DFT results

| Formula | Space group | Case | measured | Functional | Remark | Result |
|---|---|---|---|---|---|---|
| YCd2SbO6 | R3 | - | - | rev-vdW-DF2 | - | calculated E_g^dir 1.890 eV |
| tetragonal CaBaSbF | P4/nmm, tetragonal | - | - | BEEF-vdW | doubtful | hole effective mass (harmonic mean over directions) 1.033 m_0 |
| tetragonal Mn₃Nb₂Ti | P4/mmm, tetragonal | uniaxial strain ε = -1% along [100] | - | DFT-PBEsol | - | atomic volume 13 Å³/atom |
| tetragonal In₆Pt | P4/mmm, tetragonal | - | - | BEEF-vdW | - | enthalpy of formation -0.1 eV atom⁻¹ |
| hexagonal CdBaOPo | P6₃mc, hexagonal | (10-10) in-plane biaxial strain of +2.25%, no out-of-plane cell relaxation | - | vdW-DF2 | - | E_strain 7.569 meV/atom; avg. in-plane stress (+ = tension) 1.575 GPa |
| orthorhombic Rh₅WMo₂ | Amm2, orthorhombic | - | - | DFT-r2SCAN | - | density of states within about 0.4 eV of the Fermi energy 0.741 states/eV per atom; highest phonon frequency at q = 0 for the cell used in the calculation 246.5 cm⁻¹; E_mix (ref. Mo₃Rh₅ and W₃Rh₅, both Amm2) -6.086 meV/atom |
| tetragonal InCuSr₂O₃S | P4/nmm, tetragonal | (001) in-plane biaxial strain of +1.6%, no out-of-plane cell relaxation | unstrained InCuSr2O3S (P4/nmm): band gap 2.29 eV (powder, diffuse reflectance) | DFT-HSE06 | - | calculated E_g 1.8 eV |
| BaPdSe2O6 | C2/c | - | - | DFT-PBEsol | - | enthalpy of formation -1.3 eV atom⁻¹ |
| TaRh | P4/mmm | - | - | BEEF-vdW | - | lowest ω_opt(Γ) (< 0 if imaginary) 134.0 cm⁻¹ |
| trigonal InCu₂LaO₄ | P-3m1, trigonal | +3% (0001) biaxial strain | - | HISS+SOC | - | calculated E_g 2.2 eV |
| tetragonal Bi₂GaAu₃ | I4/mmm, tetragonal | lattice fixed to that of Au₃SnBi₂ | - | DFT-r2SCAN | doubtful | density of states within about 0.2 eV of the Fermi energy 0.439 states/eV per atom |
| KrCl2 | P42/mnm | - | - | DD-r2SCANH | - | calculated E_g 7.7 eV |